Computed values

1. wurtzite ZnTe (P6₃mc), at 1.5 GPa: DFT-PBEsol elastic Debye temperature 222.6 K; vs experimental value: ZnTe (F-43m) at ambient pressure: Debye temperature 220 K (from elastic constants, from measured elastic constants)
2. AlRu (P63/mmc): MACE-MPA-0 (machine-learned potential) elastic constant C44 82.26 GPa, Poisson's ratio (Hill average) 0.321, longitudinal speed of sound in a polycrystal 5.942 km/s, transverse speed of sound in a polycrystal 3.050 km/s, elastic Debye temperature 422.5 K; vs experimental value: AlRu (Pm-3m): Poisson's ratio 0.28 (polycrystal, experimental column of Table 8)